Computed values

With DFT-LDA, we obtain for KAgC2N2 (R-3m) an average volume per atom of 20.1 Å³/atom. In the lab, KAgC2N2 (P-31c) shows a volume of 23.02 Å³/atom (diffraction).
With DFT (PBEsol), we obtain for PtCu5Al intermetallic (R3m, #160) an average volume per atom of 12.5 Å³/atom.
Calculations on BeCu2S4Si (Ama2, #40) with r2SCAN meta-GGA yield an average volume per atom of 16.7 Å³/atom.
With r2SCAN meta-GGA, we obtain for GeO8Si2Zr (Cm, #8) an average volume per atom of 10.4 Å³/atom.
With MACE-MPA-0 (machine-learned potential), we obtain for lead dioxide (Pnma, #62) (+0.75% biaxial strain in the (010) plane) an average volume per atom of 14.0 Å³/atom. As measured, unstrained PbO2 (P42/mnm) has a volume of 13.88 Å³/atom (diffraction).
With GAM, we obtain for ordered Hf2In0.5Ga0.5 (Cmmm, #65) an average volume per atom of 21.2 Å³/atom.
Calculations on C16F8I2 (P2_1/c, #14) with rVV10 yield an average volume per atom of 14.8 Å³/atom. When C16F8I2 (P21/c) is measured, the volume is 15.33 Å³/atom (123 K, diffraction).
With PET-OMat-S (machine-learned potential), we obtain for Au2InBi2 (P63/mmc) an average volume per atom of 27.1 Å³/atom.
With DFT (PBEsol), we obtain for AlCo3Ag (R3m) an average volume per atom of 12.3 Å³/atom.
With PET-OMat-S (machine-learned potential), we obtain for Li2MnSe4Si (I-42m, #121) an average volume per atom of 23.5 Å³/atom.
Calculations on Mg3HgN2O (P4/mmm) with CHGNet 0.3.0 (machine-learned potential) yield an average volume per atom of 12.0 Å³/atom.
Calculations on AgCuNiPtTi4 (Pmm2, #25) with r2SCAN meta-GGA yield an average volume per atom of 15.1 Å³/atom.